{"formula": "monoclinic Y₄CoPd (001) surface", "sg": "C2/c", "case": "film 10.2 angstroms in thickness", "xc": "r2SCAN+rVV10", "surface energy [J m-2]": 1.25}
{"formula": "trigonal AcCuTeO₆ (112̄0) surface", "sg": "P312", "case": "film 7.8 angstroms in thickness", "xc": "DFT-PBEsol", "largest local spin magnetic moment μ_spin [μB]": 0.229}
{"formula": "tetragonal CsNaSb", "sg": "I4/mmm", "xc": "DFT-PBEsol", "compression modulus [GPa]": 14}
{"formula": "tetragonal SrRhGa", "sg": "P4/nmm", "xc": "PET-MAD-S 1.6 (machine-learned potential)", "compression modulus [GPa]": 37}
{"formula": "Cr3Si-type triniobium aluminide", "xc": "OFR2", "mean atomic volume [Å^3/atom]": 17.1}
{"formula": "Sc4Ru3Co", "sg": "I4/mmm", "xc": "DFT-HSE06", "remark": "doubtful: it includes the strain energy of another functional's geometry", "heat of formation [eV atom⁻¹]": -0.59}
{"formula": "monoclinic Sc₄SbTe₂S₂", "sg": "C2/m", "xc": "DFT (LDA)", "remark": "doubtful: it includes the strain energy of another functional's geometry", "heat of formation [eV atom⁻¹]": -1.57}
{"formula": "orthorhombic Ga₅AlAs₄Sb₂", "sg": "Pmm2", "case": "neutral antimony monovacancy (next to 2 Al and 2 Ga), 24-site supercell", "xc": "DFT-HSE06", "calculated energy gap between occupied and unoccupied states [eV]": 0.000}
{"formula": "hexagonal tungsten silicide", "sg": "P6₂22", "case": "arsenic dopant on a silicon site, 1 out of 18", "xc": "DFT-PBEsol", "substitution energy E_sub [eV]": 1.85}
{"formula": "monoclinic GaAl₃P₂Sb₂", "sg": "Cm", "case": "germanium dopant on an antimony site (site 2 of 2), 1 out of 12", "xc": "DFT-HSE06", "remark": "doubtful: it includes the strain energy of another functional's geometry", "substitution energy E_sub [eV]": 1.09}
{"formula": "rhombohedral WCo (112̄0) surface", "sg": "R3̄m", "case": "film 5.4 angstroms in thickness", "xc": "DFT-r2SCAN", "surface energy [J m-2]": 2.65}
{"formula": "hexagonal lead monoselenide", "sg": "P6₃/mmc", "xc": "DFT-r2SCAN", "mean atomic volume [Å^3/atom]": 29.9, "measured": "PbSe (Fm-3m): volume 28.67 Å³/atom (298 K, diffraction)"}
{"formula": "orthorhombic Mg₅In₆Al (001) surface", "sg": "Immm", "case": "film 6.8 angstroms in thickness", "xc": "BEEF-vdW", "work function Φ [eV]": 4.09}
{"formula": "monoclinic Rb₂ZrCl₂I₄ (001) surface", "sg": "C2/m", "case": "film 19.2 angstroms in thickness", "xc": "DFT-r2SCAN", "IP [eV]": 5.82}
{"formula": "InSiTe3", "sg": "P-31m", "case": "W substituting for In, 1 in 6", "xc": "r2SCAN+D3(BJ)", "lattice parameter along the a axis [Å]": 7.054, "unit-cell parameter c [Å]": 7.156, "mean distance between the dopant and its 6 nearest neighbours [Å]": 2.827, "per-atom volume change ΔV/V0 [%]": -1.238}
{"formula": "rhombohedral TiCoAl₂", "sg": "R3m", "xc": "DFT-r2SCAN", "mean atomic volume [Å^3/atom]": 14.6}
{"formula": "orthorhombic LiCNS (010) surface", "sg": "Pnma", "case": "film 3.6 angstroms in thickness", "xc": "PET-OMat-S (machine-learned potential)", "surface energy [J m-2]": 0.05}
{"formula": "Mg5Zn4", "sg": "I4/mmm", "case": "(100) surface, 8.7 Å film", "xc": "DFT-PBEsol", "work function Φ [eV]": 3.48}
{"formula": "tetragonal CoGa₄Al", "sg": "I4/mcm", "case": "neutral aluminum on the cobalt site, 24-site supercell", "xc": "DFT-HSE06", "near-Fermi-level density of states (DOS, window half-width ≈ 0.4 eV) [states/eV per atom]": 0.224}
{"formula": "orthorhombic YCu₂Zn", "sg": "Pnma", "case": "neutral copper monovacancy (9-fold site), 32-site supercell", "xc": "DFT-r2SCAN", "avg. 1NN radial relaxation around the defect (+ outward, − inward) [Å]": -0.023, "maximum displacement of a host atom from its unrelaxed position [Å]": 0.202}
{"formula": "monoclinic Pt₅Ag₆", "sg": "C2/m", "xc": "DFT-HSE06", "near-Fermi-level density of states (DOS, window half-width ≈ 0.4 eV) [states/eV per atom]": 0.364}
{"formula": "orthorhombic FrPbBi (010) surface", "sg": "Imm2", "case": "film 10.8 angstroms in thickness", "xc": "MS1", "IP [eV]": 3.32}
{"formula": "hexagonal KYO₂ (112̄0) surface", "sg": "P6₃/mmc", "case": "film 8.6 angstroms in thickness", "xc": "DFT (LDA)", "calculated Eg [eV]": 2.03}
{"formula": "monoclinic Mg₃SSe₂", "sg": "Cc", "case": "tellurium dopant on a sulfur site, 1 out of 6", "xc": "DD-r2SCANH", "calculated widest gap in the density of states around EF [eV]": 4.378, "calculated energy gap between occupied and unoccupied states [eV]": 4.378}